First-principles data

We ran DFT-HSE06 on TaTiPd2Cu2Al2 (space group P-4m2, no. 115) and found that its mean density of states in a window of roughly ±0.2 eV centred on EF is 0.204 states/eV per atom. We ran MS2 on titanium niobium aluminum nitride (TiNbAlN) (space group P-6m2, no. 187) and found that its mean density of states in a window of roughly ±0.2 eV centred on EF is 0.440 states/eV per atom. We ran DFT-HSE06 on intermetallic Sr2Pd2Ag (space group Immm, no. 71) (sheared by +0.75% between the [010] and [100] axes) and found that its mean density of states in a window of roughly ±0.2 eV centred on EF is 0.270 states/eV per atom, its elastic strain energy is 0.146 meV atom⁻¹ and its shear stress τ is 0.251 GPa. When silicon monophosphide (space group P6_3/mmc, no. 194) is calculated with rev-vdW-DF2, the mean density of states in a window of roughly ±0.2 eV centred on EF is 0.208 states/eV per atom, the ⟨vF⟩ is 10.09 10⁵ m/s and the total energy with respect to the R-3m structure is 205.3 meV atom⁻¹. When Sn2Si2CGe3 (space group Amm2, no. 38) (uniaxial strain ∥ [001]: -3%) is calculated with DFT-HSE06 (remark: doubtful: the k-mesh, or the interpolation on it, may be too coarse), the mean density of states in a window of roughly ±0.2 eV centred on EF is 0.085 states/eV per atom. We ran OFR2 on Zr3SiO (space group Cmcm) and found that its mean density of states in a window of roughly ±0.2 eV centred on EF is 0.354 states/eV per atom. We ran HISS+SOC on BaAl2Sn3 (space group P6/mmm) (on the lattice of BaGa2Sn3) (remark: doubtful: the k-mesh, or the interpolation on it, may be too coarse) and found that its mean density of states in a window of roughly ±0.2 eV centred on EF is 0.330 states/eV per atom. We ran DFT-r2SCAN on Sc3Os3Ge2Si (space group P-62m, no. 189) and found that its mean density of states in a window of roughly ±0.2 eV centred on EF is 0.186 states/eV per atom. When rock-salt TaC (space group Fm-3m) (+2.25% shear strain between [001] and [110]) is calculated with DFT-PBEsol, the mean density of states in a window of roughly ±0.2 eV centred on EF is 0.311 states/eV per atom, the ⟨vF⟩ is 9.490 10⁵ m/s, the polarization-averaged intraband plasma energy is 8.314 eV, the direction-averaged resistivity scaling figure of merit (ρ0λ) is 6.914 10⁻¹⁶ Ω m², the elastic strain energy is 3.433 meV atom⁻¹ and the shear stress τ is 4.449 GPa. Experiment gives unstrained TaC (Fm-3m) a plasma energy of 7.9 eV (fit to optical phase data). When nickel sulfide (Ni3S) (space group Cmcm, no. 63) ((001) biaxial strain, ε∥ = +4.5%, ε⊥ = 0) is calculated with DFT (LDA), the mean density of states in a window of roughly ±0.2 eV centred on EF is 1.179 states/eV per atom. We ran optB86b-vdW on intermetallic SrPdAg4 (space group F-43m, no. 216) and found that its mean density of states in a window of roughly ±0.2 eV centred on EF is 0.238 states/eV per atom. We ran DFT-r2SCAN on intermetallic Y2Rh2In (space group Immm, no. 71) and found that its mean density of states in a window of roughly ±0.2 eV centred on EF is 0.582 states/eV per atom, its polarization-averaged intraband plasma energy is 3.846 eV and its direction-averaged resistivity scaling figure of merit (ρ0λ) is 16.11 10⁻¹⁶ Ω m².